Simulation summary

DFT-PBE run on InGaS3 (R-3), +0.75% uniaxial strain along [0001] finished: volume = 20.8 Å³ per atom
DFT-r2SCAN run on Cr₂WHfN₄ (P3m1), -1% biaxial strain in the (0001) plane (remark: doubtful) finished: density of states within about 0.4 eV of the Fermi level = 0.521 states/eV per atom, energy relative to the unstrained cell = 4.211 meV/atom, mean in-plane stress, positive in tension = -6.792 GPa
DFT (LDA) run on TiRh₂CuAl₈ (Cmmm) finished: density of states within about 0.4 eV of the Fermi level = 0.390 states/eV per atom
PW91 run on NiAgCu (P3m1) finished: density of states within about 0.2 eV of the Fermi level = 0.613 states/eV per atom
rev-vdW-DF2 run on WMo₃STe₇ (Pm), +4.5% shear strain between [010] and [001] finished: density of states within about 0.4 eV of the Fermi level = 0.347 states/eV per atom, energy relative to the unstrained cell = 3.736 meV/atom, shear stress = 1.042 GPa
DFT-PBE run on Ti₅C₂N₃ (R3̄m) finished: density of states within about 0.2 eV of the Fermi level = 0.289 states/eV per atom
PET-OMAD-S (machine-learned potential) run on rock-salt ScN (Fm3̄m) finished: bulk modulus = 194 GPa [experiment: bulk modulus = 221 GPa (powder, synchrotron XRD in a diamond anvil cell to 53.9 GPa)]
PET-MAD-S 1.6 (machine-learned potential) run on InAlAsSb (Pmm2) finished: formation energy = -0.33 eV per atom